Calculated properties

Ge₃S₅Te, ultrathin sheet / DFT-PBE (remark: doubtful) / E_vac − EF 5.15 eV
Sn2ZrHfO6 (space group Pmm2) / DFT-PBEsol / E_form -2.50 eV atom⁻¹
trigonal CaMg₂Sb₂ (space group P3̄m1), -1% uniaxial strain along [11-20] / DFT-PBE / wavenumber of the lowest-lying optical phonon at the Brillouin zone centre (negative if imaginary) 75.18 1/cm / average electronic part of the relative permittivity 10.66 / mean long-wavelength refractive index 3.265
cristobalite-type BPO4 (space group I-4) / DFT (r2SCAN) / bulk modulus B0 64 GPa [experiment: bulk modulus = 56 GPa (powder, high-pressure X-ray diffraction)]
InAl5N6 (space group Cm) / rev-vdW-DF2 (remark: doubtful: it includes the strain energy of another functional's geometry) / E_form -1.29 eV atom⁻¹
IrCo3 (space group Pm-3m) / DFT-PBE (remark: doubtful) / mean atomic volume 11.9 Å³/atom
monoclinic GaAlO₃ (space group Cm), -0.8% biaxial strain in the (001) plane / DFT-PBE / maximum distance from Ga to its first-shell neighbors 2.101 Å / strain along the (001) plane normal 0.448 %
tetragonal ScPO₄ (scandium(III) phosphate) (space group I4̄) / DFT-PBE / E_form -2.86 eV atom⁻¹
monoclinic Cd₃Ga₂SnO₈ (space group Cm), -1.2% biaxial strain in the (001) plane / PBE+D3(BJ) (remark: doubtful) / harmonic mean of the directional hole effective masses 1.832 m0
NbSeSCl2, sheet, on the lattice of NbSeSBr2 / DFT-PBE / ionization potential 5.22 eV
tetragonal BaPbZr₂O₆ (space group P4/mmm), at 9 GPa / DFT-PBEsol / theoretical minimum direct energy gap 3.655 eV
monoclinic NiAg₄ (space group C2/m) / DFT-PBEsol / E_form 0.14 eV atom⁻¹
monoclinic TiIr₂PdSi₄ (space group Pm) / DFT-PBEsol / density 9.536 g cm⁻³ / mean nearest-neighbor separation 2.464 Å / unit cell dimension a 4.994 Å / cell length b 3.949 Å / lattice parameter c 5.784 Å / β (conventional cell) 96.20 degrees
orthorhombic RbFe₂S₃ (space group Cmcm), -0.8% uniaxial strain along [100] / DFT (r2SCAN) / magnetic moment 0.83 μB/atom
trigonal GaAlPSb (space group P3m1) / DFT-PBE (remark: without LO-TO splitting) / highest Γ-point phonon frequency 365 1/cm
CdPTe3 (space group C2/m), -2.25% uniaxial strain along [100] / HSE06@PBE / theoretical VBM–CBM gap 0.82 eV